formula & space group & system & method & remark & result & expt. \\
\hline
fergusonite LuNbO4 & - & lanthanum-on-lutetium substitution, 1-in-4 replacement & MGGAC & - & calculated maximum bandgap in the neighbourhood of the Fermi energy 4.291 eV; calculated occupied-unoccupied gap 4.291 eV & - \\
CaTa4O11 & P6322 & - & HSE06 & - & calculated maximum bandgap in the neighbourhood of the Fermi energy 5.161 eV; calculated occupied-unoccupied gap 5.161 eV & band gap 4.5 eV (optical transmission) \\
Ag2HgSnS4 (silver mercury tin sulfide) & Pmn21 & selenium-on-sulfur substitution (site 2 of 3), 1-in-16 replacement & GW (G₀W₀@HSE06) & - & calculated maximum bandgap in the neighbourhood of the Fermi energy 0.889 eV; calculated occupied-unoccupied gap 0.889 eV & undoped Ag2HgSnS4 (wurtzite-stannite, Pmn21): band gap 1.32 eV \\
CdHg5Te6 (cadmium mercury telluride) & P1 & neutral mercury-on-tellurium antisite (site 6 of 6), cell size N_atoms = 24 & rev-vdW-DF2 & - & calculated maximum bandgap in the neighbourhood of the Fermi energy 0.295 eV; calculated occupied-unoccupied gap 0.295 eV & - \\
KTlCl2 & R-3m & neutral K vacancy, 28-atom cell & r2SCAN & - & calculated maximum bandgap in the neighbourhood of the Fermi energy 4.021 eV; calculated occupied-unoccupied gap 0.000 eV & - \\
LiSr4B3N6 & Im-3m & - & DD-RSH-CAM & - & calculated maximum bandgap in the neighbourhood of the Fermi energy 4.175 eV; calculated occupied-unoccupied gap 4.175 eV & - \\
O7P2V & P21 & niobium-on-vanadium substitution, 1-in-4 replacement & AM05 & - & calculated maximum bandgap in the neighbourhood of the Fermi energy 1.952 eV; calculated occupied-unoccupied gap 0.000 eV & - \\
rock salt CaO & - & - & evGW0@r²SCAN & - & calculated maximum bandgap in the neighbourhood of the Fermi energy 6.287 eV; calculated occupied-unoccupied gap 6.287 eV & band gap 7.0 eV \\
RbNbS3 (rubidium niobium sulfide) & Cm & iodine-on-sulfur substitution (site 3 of 4), 1-in-18 replacement & HSE06 & - & calculated maximum bandgap in the neighbourhood of the Fermi energy 0.908 eV; calculated occupied-unoccupied gap 0.000 eV & - \\
NaCr5Se8 (sodium chromium selenide) & C2/m & neutral vacant selenium site (site 4 of 4), cell size N_atoms = 28 & N12-SX & - & calculated maximum bandgap in the neighbourhood of the Fermi energy 0.606 eV; calculated occupied-unoccupied gap 0.606 eV; total spin moment per cell 32 Bohr magnetons; largest atomic spin magnetic moment 3.501 Bohr magnetons & - \\
BeCu2SiTe4 & I-42m & - & HISS & - & calculated maximum bandgap in the neighbourhood of the Fermi energy 1.240 eV; calculated occupied-unoccupied gap 1.240 eV & - \\
BaWO4 & C2/c & Pt substituting for W, 1 in 4 & HSE06 & - & calculated maximum bandgap in the neighbourhood of the Fermi energy 2.449 eV; calculated occupied-unoccupied gap 2.449 eV & - \\
MgAg2SnSe4 (magnesium silver tin selenide) & I-4 & - & HSE06 & - & calculated maximum bandgap in the neighbourhood of the Fermi energy 1.313 eV; calculated occupied-unoccupied gap 1.313 eV & - \\
diamond (C) & - & substitutional bromine atom, 1-in-54 replacement & GFN1-xTB (tight binding) & - & calculated maximum bandgap in the neighbourhood of the Fermi energy 2.316 eV; calculated occupied-unoccupied gap 0.000 eV & undoped C (diamond, Fd-3m): band gap 5.48 eV (CVD) \\
CsCuSe4 & P212121 & - & HSE06 & - & calculated maximum bandgap in the neighbourhood of the Fermi energy 1.986 eV; calculated occupied-unoccupied gap 1.986 eV & - \\
Hg6SSe5 & C2 & antimony-on-selenium substitution (site 2 of 3), 1-in-15 replacement & HSE06+D3(BJ) & doubtful: a hybrid seldom loses a moment, so this one has probably kept a false state from its start & calculated maximum bandgap in the neighbourhood of the Fermi energy 0.826 eV; calculated occupied-unoccupied gap 0.000 eV; total spin moment per cell 0.000 Bohr magnetons; largest atomic spin magnetic moment 0.000 Bohr magnetons & - \\